DFT results

r2SCAN+rVV10 gives Rb3CrNp3Se8 [R-3m] a volume of 32 Å³/atom.
DFT-r2SCAN predicts that LaZn2Al4 [Cmmm] has a volume of 19 Å³/atom.
r2SCAN+rVV10 gives Cs2SeBr2Cl4 [I4/mmm] a volume of 31 Å³/atom.
As measured, Cs2Ga2O(BO3)2 (P21/c) has a volume of 16.25 Å³/atom (295 K, diffraction). DFT-r2SCAN gives Cs2Ga2O(BO3)2 [P21/c] a volume of 16 Å³/atom.